Compound	Space group	Case	Theory	Remark	Result	observed
Al1 As2 Ga2 P1	#119	-	r2SCAN	doubtful	conduction-band effective mass 0.32 mₑ	-
Al1 Ni1 Ru1 Ti1	#99	-	PET-OMat-S (machine-learned potential)	-	ΔHf -0.7 eV per atom	-
Nb1 S3 Se1 Sn1	#156	neutral point defect V_Se, vs. pure elements, 24 atoms/cell	PET-OMat-S (machine-learned potential)	doubtful: it includes the strain energy of another functional's geometry	formation energy E_f 1.7 eV	-
N3 Ta2 W1(10-10) surface	#189	thickness t = 8.9 Å	PBEsol	-	electron work function 4.7 eV	-
Al2Se3	Cc	(010) surface, 6.7 Å film	r2SCAN	-	surface energy per unit area 0.1 J m⁻²	-
Al1 In3 N4	#156	neutral point defect V_In (site 1 of 3), periodic cell with 32 atoms	PBE	doubtful	largest single-site spin moment (m_max) 0.246 Bohr magnetons	-
C2 W1 Zr1	#187	-	PET-OMat-S (machine-learned potential)	-	G_Hill 136.0 GPa; Young's modulus (Voigt–Reuss–Hill average) 348.7 GPa; single-crystal elastic constant C11 476.6 GPa; single-crystal elastic constant C12 161.9 GPa; single-crystal elastic constant C13 167.0 GPa; single-crystal elastic constant C33 460.5 GPa	-
wolframite-type ScTaO4	-	-	PBEsol	-	highest Γ-point phonon frequency of the simulation cell 818.2 cm⁻¹	-
Ge1 O4 Sn1(010) surface	#65	thickness t = 9.8 Å	LDA	-	electron affinity 6.6 eV	-
matteuccite (NaH3SO5)	-	-	PBEsol	-	mean atomic volume 11 Å³/atom	volume = 10.83 Å³/atom (diffraction)
HfSeTe	P3m1	-	vdW-DF-cx	doubtful: it includes the strain energy of another functional's geometry	ΔHf -1.1 eV per atom	-
Hf1 Nb2 O8 Ti1	#47	-	MACE-MPA-0 (machine-learned potential)	-	mean atomic volume 12 Å³/atom	-
S5 Se3 Sn1 Ti1 Zr2	-	atomically thin sheet	PBEsol	-	ΔHf -1.1 eV per atom	-
bcc Fe(110) surface	-	thickness t = 10.0 Å	MS2	-	density of states N(E) averaged over approximately EF ± 0.2 eV 1.087 states/eV per atom; spin polarization around the Fermi energy 5.97 %; largest single-site spin moment (m_max) 2.721 Bohr magnetons	-
NiAs-type PtSb	-	neutral point defect V_Pt, periodic cell with 32 atoms	PBE	-	average displacement of first-nearest-neighbor atoms away from the defect site -0.052 Å; largest displacement of a host atom 0.191 Å	-
Ga1 Se1 Te1 Tl1	#46	-	r2SCAN	-	ΔHf -0.6 eV per atom	-